| Formula | Symmetry | System | experimental value | Theory | Remark | Cell volume per atom [Å³ per atom] |
|---|---|---|---|---|---|---|
| rhombohedral NiPbO<sub>3</sub> | R-3, No. 148 | - | - | r²SCAN+rVV10 | - | 14.2 |
| orthorhombic Ta<sub>3</sub>NbAu<sub>6</sub> | Amm2, No. 38 | - | - | HSE06 | - | 17.4 |
| SrAgI5Br | P1 | - | - | SOGGA | - | 39.8 |
| tetragonal MgF<sub>2</sub> | - | input structure in space group 58, Pnnm | volume = 10.88 Å³/atom (diffraction) | WC | - | 11.2 |
| tetragonal MnZnSe<sub>2</sub> | P-4m2, No. 115 | - | - | rVV10 | not the ground state | 23.6 |
| monoclinic LiSeS<sub>7</sub> | Cm, No. 8 | - | - | vdW-DF3-opt2 | - | 21.0 |
| In3AlSb2As2 | R3m | - | - | PBEsol | - | 29.9 |
| ZnSc2GeO6 | P-3m1 | - | - | r²SCAN+D3(BJ) | - | 11.7 |